cerium vanadium oxide CeV₄O₁₂ (Pbcn) by HSE06 -> calculated band gap 3.08 eV
CsSbP2O7 (C2) by HSE06 -> calculated band gap 5.81 eV
yttrium indium nitride YIn₁₁N₁₂ (Cm), start: r²SCAN by GW (G0W0 from r²SCAN) -> calculated band gap 0.86 eV
HgHf2Zr3Ta2O16 (P1) by HSE06 -> calculated band gap 4.17 eV
Ag₂NOF₇ (P1) by HSE06 -> calculated band gap 2.81 eV
Ag₂SiO₃ (Cmc2₁) by HSE06 -> calculated band gap 1.73 eV
magnesium cadmium zinc antimonide MgCd₂ZnSb₄ (Pc) by HSE06 -> calculated band gap 0.73 eV
copper gallium antimonide CuGaSb₂ (Pca2₁) by HSE06 -> calculated band gap 0.00 eV
defect chalcopyrite HgAl₂Te₄ by HSEsol -> calculated band gap 1.92 eV
lanthanum nickel carbide LaNiC₂ (Amm2) by r2SCAN -> calculated band gap 0.00 eV [experiment: band gap = 0 eV (CeNiC2 type, a metal, no gap)]
Sn2AsP (R3m) by HSE06 -> calculated band gap 0.67 eV
Ca6SiBi2 (P21/c) by HSE06 -> calculated band gap 0.54 eV
SrAl2O(BO3)2 (P-6) by HSE06 -> calculated band gap 6.34 eV
VSbO₄ (I4₁/a) by DD-r²SCANH with spin-orbit coupling -> calculated band gap 2.03 eV
CrHfSbO₆ (P2₁/c) by r²SCAN+U -> calculated band gap 2.71 eV
Tb4Ga2O9 (P21/c) by r2SCAN (remark: 4f levels left out) -> calculated band gap 4.09 eV
β′-MoO3 (P21/c) by r2SCAN -> calculated band gap 1.96 eV [experiment: MoO3 (orthorhombic, Pnma): band gap = 3.03 eV (powder, UV-vis diffuse reflectance)]
Cs₂(NO₃)Cl (Pnma) by DD-r²SCANH with spin-orbit coupling -> calculated band gap 7.64 eV
LaNiGa2 (Cmcm) by r2SCAN -> calculated band gap 0.00 eV
silver gallium iodide AgGaI₄ (I4̄) by LDA -> calculated band gap 2.03 eV
tin sulfide Sn₂S₃ (R3̄m) by r²SCAN+rVV10 -> calculated band gap 0.00 eV [experiment: Sn2S3 (Pnma): band gap = 1.09 eV]
CuBTe₂ (I4̄2d) by TASK -> calculated band gap 1.60 eV
ZnCN₂ (R3̄m) by DD-r²SCANH with spin-orbit coupling -> calculated band gap 4.23 eV [experiment: ZnCN2 (I-42d): band gap = 4.32 eV (indirect gap)]
TiGeO4 (P21212) by HSE06 -> calculated band gap 3.81 eV